Crystal & Space group & System & Method & Remark & Result & experiment \\
\hline
In₄SeS₃ & Pmn2₁ & - & an optimally tuned hybrid with spin-orbit coupling & - & calculated E_gap 1.9 eV & - \\
Cu₃As₅TeO₁₈ & P321 & - & DFT-r2SCAN & - & largest atomic magnetic moment 0.54 μ_B; μ0M 0.08 T; magnitude of the spin polarization at the Fermi level 100 %; energy by which FM order is favored over the best competing order 7 meV per magnetic atom & - \\
β-CuGaO₂ & - & no spin & DFT-HSE06 & - & atomic volume 12 Å³ per atom & CuGaO2 (Pna21): volume = 11.90 Å³/atom (293 K, diffraction) \\
MnSb₂O₄ & Pbcn & - & r2SCAN+U & - & formation energy from the elements -1.6 eV per atom & - \\
Co3Ru3In2Al4 & P4/mmm & - & DFT-r2SCAN & - & atomic volume 14 Å³ per atom & - \\
LiGaTe₂(010) surface & Pna2₁ & against: water & G₀W₀@r2SCAN, with the vacuum from r2SCAN & - & G₀W₀ ionisation potential (IP) 6.55 eV; G0W0 electron affinity 3.66 eV & - \\
LaAcO₃ & P3m1 & - & DFT-r2SCAN & - & mass density 7.90 g/cm3; energy relative to competing phases 8 meV atom⁻¹; cohesive energy per atom 6.83 eV per atom & - \\
TlGa₂N₃(310) surface & Cmc2₁ & - & DFT-r2SCAN & - & specific surface energy 1.5 J/m^2 & - \\
Sc2Hf3B2C4 & R-3m & - & DFT-r2SCAN & - & net spin moment 0.0 μB per atom & - \\
Ba₂Ca₃Si₂N₆ & P1̄ & - & DD-r2SCANH with spin-orbit coupling & - & Eg^dir − Eg (DD-r2SCANH) 0.06 eV & - \\
BaCa₃(O₂)₄ & P2/c & start: r²SCAN & G₀W₀@r2SCAN & - & smallest direct quasiparticle gap from G0W0 on top of r2SCAN 5.31 eV; minimum direct gap minus fundamental gap from G0W0 on top of r2SCAN 0.00 eV & - \\
Li₆Be₂O₅ & C2 & - & GW (G₀W₀@r2SCAN) & - & calculated E_gap 8.7 eV & - \\
Tl₂NbSe₂ & R3m & - & r2SCAN+rVV10 & - & atomic volume 25 Å³ per atom & - \\
K₂CuAs & Cmcm & - & DFT-HSE06 & - & net spin moment 0.0 μB per atom & - \\
SrSc₆Hf₇N₁₄(31̄2̄4) surface & R3̄ & - & DFT-r2SCAN & - & specific surface energy 1.4 J/m^2 & - \\
ZnSc₃InGa₄TiO₁₅ & C2/m & - & DFT-r2SCAN & - & G 64 GPa; tensile modulus 169 GPa & - \\
Li₃Ba₂AgTe₄ & Pmc2₁ & - & r2SCAN+rVV10 & - & G 19 GPa; tensile modulus 47 GPa & - \\
NaY₂PS₂ & P3̄m1 & - & DFT-r2SCAN & - & mass density 3.60 g/cm3; energy relative to competing phases 6 meV atom⁻¹; cohesive energy per atom 5.16 eV per atom & - \\
Lu₂V₂Si₃O₁₂ & I4₁/acd & - & r2SCAN+U+rVV10 & - & formation energy from the elements -3.2 eV per atom & - \\
Zn₂Ni₃O₈ & C2/m & - & r2SCAN+U & - & first-step weight loss due to O₂ release 5.5 % & - \\
Ba₃Cu₂Se₂F₄ & I4/mmm & - & DFT-HSE06 & - & net spin moment 0.0 μB per atom & - \\
Mg₁₅Ni₁₆CrO₃₂ & I4/mmm & - & r2SCAN+U & the magnetic order is undecided & largest atomic magnetic moment 3.14 μ_B; μ0M 0.08 T; energy by which FM order is favored over the best competing order -108.1 meV per magnetic atom & - \\
Sc2ZrO5 & Cmcm & - & DFT-HSE06 & - & total (electronic + ionic) dielectric constant 13 & - \\
LiCuNiMn3O8 & P213 & - & r2SCAN+U & - & atomic volume 10 Å³ per atom & - \\